Crystal  Space group  Case  observed  Method  ΔEf [eV atom⁻¹]
orthorhombic MnCl2  #60  -  MnCl2 (trigonal, R-3m): formation enthalpy = -481 kJ/mol (298 K)  r2SCAN+U  -1.62
orthorhombic Li4PbO4  #63  -  -  r²SCAN  -1.74
tetragonal CsCrBr3  #140  -  -  r2SCAN+U+rVV10  -1.44
tetragonal KCuSn3  #107  -  -  GGA-PBE  -0.14
hexagonal MnSe  #187  -  MnSe (cubic, Fm-3m): formation enthalpy = -155.6 kJ/mol (298 K)  GGA-PBE  -0.26
Na2TiO3  C2/m  -  Na2TiO3 (phase not stated): formation enthalpy = -1591.2 kJ/mol (298 K)  HSE  -2.50
HgCd3O4  C2  -  -  r²SCAN  -1.04
BaZr2O5  Cmmm  -  -  HSE  -3.39
triclinic Cs2Sn5S11  #1  -  -  r²SCAN  -0.67
tetragonal SrPdSn2Bi  #107  -  -  r²SCAN  -0.53
Ta3Mo2Ru3B2  Amm2  -  -  r²SCAN  -0.38
cubic Bi4Si3O12  #215  nonmagnetic calculation  -  r²SCAN  -1.88
12R-Rb2LiFeF6  -  -  -  r2SCAN+U  -2.98
hexagonal ReOs3B  #186  -  -  r²SCAN  -0.10
FeOsCl8  C2/c  -  -  r²SCAN  -0.81
hexagonal Ti3Sb2Te  #194  -  -  r²SCAN  -0.62
triclinic Ba2Ni3F12  #2  -  -  r2SCAN+U  -2.83
monoclinic Li2MoO4  #7  nonmagnetic calculation  Li2MoO4 (hexagonal, R-3): formation enthalpy = -1521 kJ/mol  r²SCAN  -2.29
CaBeGe  P63/mmc  -  -  r²SCAN  -0.49
orthorhombic K2TiOS2  #36  nonmagnetic calculation  -  GGA-PBE  -1.79
Pd6InPb  Fm-3m  -  -  r²SCAN  -0.39
cubic Mg12ZrAl16  #217  -  -  GGA-PBEsol  -0.01
Pr2O3  R-3c  -  Pr2O3 (phase not stated): formation enthalpy = -1860 kJ/mol (298 K)  HSE  -3.34
hexagonal LaIrIn  #189  -  -  r²SCAN  -0.77
L12 ScAl3  #221  -  formation enthalpy = -174 kJ/mol (L12 ordered cubic, 300 K)  GGA-PBE  -0.45
triclinic K8Ni2Mo3O16  #1  -  -  r2SCAN+U  -1.89
Ba3Tb2O5I2  P42/mnm  -  -  r2SCAN+rVV10  -3.14
tetragonal GdIrSi3  #107  -  -  r²SCAN  -0.83
orthorhombic LiCaN  #63  -  LiCaN (Pnma): formation enthalpy = -217 kJ/mol, or -0.749 eV/atom (powder, high-temperature oxide melt drop solution calorimetry)  r²SCAN  -0.73
rhombohedral Tc3N2  #166  -  -  r²SCAN  -0.13
monoclinic CuCo(SeO3)2  #14  -  -  r2SCAN+U  -0.97
tetragonal KLaCo2O5  #123  -  -  r2SCAN+U+rVV10  -1.97